Computed values

formula	space group	case	functional	average volume per atom [Å^3/atom]	expt.
orthorhombic Ir2OSe2	Pbcn	-	r2SCAN+rVV10	15.4	-
orthorhombic LiN3Si2	Pna21	-	HSE06	9.5	-
rhombohedral AlB2CoO6	R-3	-	r2SCAN	7.9	-
Pb2WO5	C2/c	-	r2SCAN	14.7	-
Sr9ZnO10	C2/m	no spin	r2SCAN+U	17.2	-
tetragonal Co2FeMn4	P4/nmm	-	r2SCAN	12.5	-
Mn3Pt2CuSb3	Imm2	-	r2SCAN	19.6	-
monoclinic FeNaO8Se2	C2/m	-	r2SCAN+U	13.4	volume = 13.34 Å³/atom (diffraction)
rhombohedral Bi8Te3	R-3m	-	vdW-DF3-opt2	35.1	-
monoclinic CaHfLu3N5	Cm	-	r2SCAN	13.2	-
rhombohedral FeLiS2	R3m	-	r2SCAN	19.8	-
orthorhombic Co2Cs2O5	Cmc21	-	r2SCAN+U	20.8	-
tetragonal GdRu4Si3Ta	P4/nmm	-	r2SCAN	15.6	-
orthorhombic Al2LuZn2	Cmmm	-	r2SCAN	17.1	-
orthorhombic Ga2Mo	Fddd	-	r2SCAN	15.2	-
Mn2Ni2AuSn2	P-4m2	-	r2SCAN	16.9	-
monoclinic F3O2Tl7	Cm	-	r2SCAN+rVV10	22.6	-
orthorhombic AsIrNa2	Cmcm	-	r2SCAN	20.9	-
orthorhombic CsO4Ru	Pnma	-	r2SCAN	20.4	-
tetragonal AlMg2Pt3	P4/mmm	-	r2SCAN	15.1	-
orthorhombic K2S3Ti	Cmc21	-	PBE	27.3	-
cubic EuSn3	Pm-3m	-	PBE	27.3	-
hexagonal Cd3K2Pb	P63/mmc	-	PBE	31.9	-
tetragonal AlPrSi	I41md	-	r2SCAN	22.1	-
orthorhombic K2Mn5S6	F222	-	r2SCAN	24.7	-
hexagonal Co5In6Rb	P6/mmm	-	r2SCAN	19.9	-
K2CrCl4	Cmce	-	r2SCAN	27.4	-
rhombohedral BaPb3Rh3	R-3m	-	r2SCAN	24.2	-
tetragonal IK2MgSb	P4/nmm	-	optB86b-vdW	36.0	-
hexagonal B4TiY	P6/mmm	-	r2SCAN	10.2	-
ZrMoSb	Pnma	-	r2SCAN	20.2	-
ν-BDyO3	P-1	-	r2SCAN	11.1	-